Calculated properties

crystal & space group & case & observed & method & remark & volume [Å³/atom] \\
\hline
C$_{5}$H$_{3}$Br$_{2}$N & Fmm2, no. 42 & - & - & BEEF-vdW & - & 16.7 \\
BaCu$_{2}$O$_{2}$ & I4$_{1}$/amd, no. 141 & (110) biaxial strain, ε = +3% & unstrained BaCu2O2 (I41/amd): volume = 16.48 Å³/atom (diffraction) & rigid-ion Morse (force field) & doubtful: it relaxed to a cell whose proportions differ from the given one's by over 8% & 16.4 \\
Ca2VInAl2S8 & P-42m & - & - & r2SCAN+rVV10 & - & 22.6 \\
Rh$_{2}$B$_{3}$ & P6$_{3}$/mmc, no. 194 & - & - & r2SCAN+rVV10 & - & 9.7 \\
TiFe2Zn & P4/mmm & - & - & GGA-PBEsol & doubtful & 12.3 \\
tetragonal KNbO$_{3}$ & - & (110) biaxial strain, ε = +1% & unstrained KNbO3 (P4mm): volume = 12.98 Å³/atom (diffraction) & GGA-PBEsol & - & 13.0 \\
IrCr$_{2}$BiO$_{8}$ & Cmmm, no. 65 & - & - & MACE-MPA-0 (machine-learned potential) & - & 11.6 \\
ε-Co & P4$_{1}$32, no. 213 & - & Co (Fm-3m): volume = 11.17 Å³/atom (diffraction) & r²SCAN & - & 10.9 \\
Sc$_{4}$AgGa$_{2}$In & R$\bar{3}$m, no. 166 & at a pressure of 4 GPa & - & GGA-PBEsol & - & 18.6 \\
ZrCrSb & Pnma, no. 62 & - & - & r²SCAN & - & 20.0 \\
La$_{4}$Ga$_{2}$O & I4/mmm, no. 139 & - & - & r²SCAN & - & 27.8 \\
TiCu$_{5}$ & F$\bar{4}$3m, no. 216 & +1% axial strain in the [110] direction & - & HISS & - & 12.8 \\